According to GGA-PBE, V2AlSn2 [Cmce] has a unit-cell parameter a of 5.629 Å, a length of lattice vector b of 18.85 Å and a lattice parameter c of 6.756 Å.
At the GGA-PBE level, TiMoCN [P3m1] (-0.5% strain applied along the [0001] axis) shows a unit-cell parameter a of 2.955 Å, a lattice parameter c of 5.459 Å, a theoretical density of 6.831 g cm⁻³, an avg. NN distance r_NN of 2.153 Å, a distance from molybdenum to the closest atom in its first coordination shell of 2.169 Å and a distance from Mo to its farthest first-shell neighbor of 2.239 Å.
At the GGA-PBE level, LaLuO3 [P3m1] shows a unit-cell parameter a of 3.786 Å, a lattice parameter c of 17.96 Å, a theoretical density of 8.084 g cm⁻³ and an avg. NN distance r_NN of 2.331 Å.
At the GGA-PBE level, sodium nitrite [Imm2] shows a unit-cell parameter a of 3.642 Å, a length of lattice vector b of 5.475 Å, a lattice parameter c of 5.609 Å, a theoretical density of 2.049 g cm⁻³ and an avg. NN distance r_NN of 1.584 Å. As measured, it has a = 3.642, b = 5.375, c = 5.653 Å (diffraction, on the paper's own axes) and a density of 2.168 g/cm³ (body-centered orthorhombic).
At the r²SCAN level, intermetallic La2Ag4MgIn [P4/mmm] shows a unit-cell parameter a of 5.076 Å, a lattice parameter c of 7.306 Å, a theoretical density of 7.485 g cm⁻³ and an avg. NN distance r_NN of 3.119 Å.
At the PBE+U level, hexagonal potassium hexafluoromanganate shows a unit-cell parameter a of 5.836 Å and a lattice parameter c of 9.534 Å. Measurements on it find a = 5.7 Å (hexagonal, X-ray diffraction).
At the PBE+U level, AgVSi2O6 [C2/c] shows a unit-cell parameter a of 9.871 Å, a length of lattice vector b of 9.055 Å, a lattice parameter c of 5.418 Å and a ∠(a, c) of the conventional cell of 106.8 deg.
According to rev-vdW-DF2, SnSiMoO6 [R3] has a unit-cell parameter a of 5.072 Å, a lattice parameter c of 13.85 Å, a theoretical density of 5.468 g cm⁻³ and an avg. NN distance r_NN of 1.858 Å.
According to PBE+U, Sr2Hg3Mn7O14 (strontium mercury manganese oxide) [C2/m] has a unit-cell parameter a of 11.35 Å, a length of lattice vector b of 6.151 Å, a lattice parameter c of 10.49 Å and a ∠(a, c) of the conventional cell of 93.70 deg.
According to r²SCAN, kappa-aluminum oxide (+1% (001) biaxial strain) has a unit-cell parameter a of 4.885 Å, a length of lattice vector b of 8.394 Å, a lattice parameter c of 8.876 Å, a theoretical density of 3.722 g cm⁻³, an avg. NN distance r_NN of 1.803 Å and a distance from oxygen to the closest atom in its first coordination shell of 1.749 Å. In experiments on Al2O3 (Pna21), a = 4.834, b = 8.31, c = 8.935 Å (diffraction, on the paper's own axes). In experiments on unstrained Al2O3 (κ, Pna21), the density is 3.72 g/cm³.
According to GGA-PBE, ordered Ga0.5Al0.5Sb [Cm] (-2% (001) biaxial strain) has a unit-cell parameter a of 6.164 Å, a length of lattice vector b of 5.473 Å, a lattice parameter c of 6.295 Å, a theoretical density of 6.058 g cm⁻³, an avg. NN distance r_NN of 2.804 Å and a distance from aluminum to the closest atom in its first coordination shell of 2.781 Å.
According to GGA-PBE, KScTi2O6 [P4/mmm] has a unit-cell parameter a of 3.879 Å, a lattice parameter c of 7.685 Å, a theoretical density of 3.960 g cm⁻³ and an avg. NN distance r_NN of 2.074 Å.